DFT results

In the lab, GaBO3 (R-3c) shows a volume of 8.53 Å³/atom (100 K, diffraction). Within PBEsol, at 300 K with vibrations, calcite-type GaBO3 [R-3c] is found to have a volume at 300 K with vibrations by PBEsol of 8.70 Å³ per atom.
USbS [P4/nmm] was studied in PBEsol, at 300 K with vibrations, where its volume at 300 K with vibrations by PBEsol equals 22.14 Å³ per atom.
TaTl₃Se₄ [I-43m] was studied in PBEsol, at 300 K with vibrations, where its volume at 300 K with vibrations by PBEsol equals 30.52 Å³ per atom.
Within PBEsol, at 300 K with vibrations, Al3RhO6 [R3] is found to have a volume at 300 K with vibrations by PBEsol of 9.15 Å³ per atom.
Th2Ni2I [P63/mmc] was studied in PBEsol, at 300 K with vibrations, where its volume at 300 K with vibrations by PBEsol equals 24.70 Å³ per atom.
Rh₈Ni₁₂V₃B₆ [Fm-3m] was studied in PBEsol, at 300 K with vibrations, where its volume at 300 K with vibrations by PBEsol equals 10.72 Å³ per atom.
Measurements on AlAgO2 (P63/mmc) find a volume of 11.09 Å³/atom (diffraction). Within PBEsol, at 300 K with vibrations, alpha-AlAgO₂ is found to have a volume at 300 K with vibrations by PBEsol of 11.09 Å³ per atom.
Within PBEsol, at 300 K with vibrations, Be2TcN3 [P63/mmc] is found to have a volume at 300 K with vibrations by PBEsol of 8.18 Å³ per atom.